Calculated properties

| compound | symmetry | case | functional | result | observed |
|---|---|---|---|---|---|
| dipotassium molybdate (11-1) | C2/m | - | r2SCAN+rVV10 | surface energy 0.4 J/m2 | - |
| Ta<sub>3</sub>Ru<sub>2</sub> | C2/m | - | r2SCAN | formation energy -0.4 eV/atom | - |
| W<sub>2</sub>Mn<sub>3</sub>Si | P6<sub>3</sub>/mmc | - | r2SCAN | net magnetic moment 0.0 μB/atom | - |
| Ba<sub>2</sub>AgScO<sub>4</sub> | P4/mmm | - | the Bethe-Salpeter equation (on r2SCAN's bands) | binding energy of the lowest singlet exciton by the Bethe-Salpeter equation 0.587 eV; height of the lowest singlet exciton above the lowest triplet 116.6 meV; best-polarised oscillator strength of the first bright exciton 0.9 per nm³; total oscillator strength of the first bright exciton 0.30 per nm³; separation of the lowest singlet from the first that isn't dark 75 meV; height of the first bright exciton above the lowest singlet 75 meV | - |
| SnGeSeS | P21/m | - | r2SCAN+rVV10 | shear modulus 20 GPa; Young's modulus 48 GPa | - |
| ScInMoO<sub>6</sub> | Pnc2 | - | r2SCAN with the gap of HSE06, with independent particles | film's extinction coefficient k at 248 nm 1.61; film's refractive index n at 248 nm 2.52 | - |
| Ta<sub>3</sub>Al | Pm-3n | - | r2SCAN | net magnetic moment 0.0 μB/atom | - |
| TiNb<sub>3</sub>C<sub>3</sub> | Pm-3m | - | PBEsol | volume 12 Å³/atom | - |
| ErScNb<sub>2</sub>Ru<sub>4</sub> (111) | P4/mmm | - | r2SCAN | work function 3.6 eV | - |
| Li<sub>3</sub>Zr<sub>4</sub>Ni<sub>4</sub>In<sub>3</sub>Pb | R3m | - | HSE06 | formation energy -0.5 eV/atom | - |
| BeNiO<sub>2</sub> | P3m1 | - | r2SCAN+U | bulk modulus 191 GPa | - |
| PdBi | Cmcm | - | r2SCAN+rVV10 | shear modulus 26 GPa; Young's modulus 71 GPa | - |
| Be4GeTe5 | P63mc | - | r2SCAN+rVV10 | volume 24 Å³/atom | - |
| Cu2MgGeTe4 | I-42m | temperature: 900, bands: hse06, carriers: holes, doping: 19 | AMSET without the carriers' screening of phonons (r2SCAN's bands fitted to HSE06's, with spin-orbit coupling) | mobility of holes at 900 K by AMSET 79 cm²/(V s); mobility of holes at 900 K by AMSET along the second-best axis 76 cm²/(V s); share of polar phonons in the pure crystal's scattering of holes at 900 K 83 %; rate at which polar phonons scatter holes in the pure crystal at 900 K 33.6 per ps; mobility with 10¹⁹ holes per cm³ at 900 K by AMSET 62 cm²/(V s); conductivity with 10¹⁹ holes per cm³ at 900 K by AMSET 99 S/cm | - |
| Si<sub>3</sub>C<sub>4</sub> | Pbam | - | r2SCAN+rVV10 | formation energy -0.2 eV/atom | - |
| lithium hydroxide | P4/nmm | - | r2SCAN+rVV10 | volume 8 Å³/atom | volume 9.08 Å³/atom (diffraction) |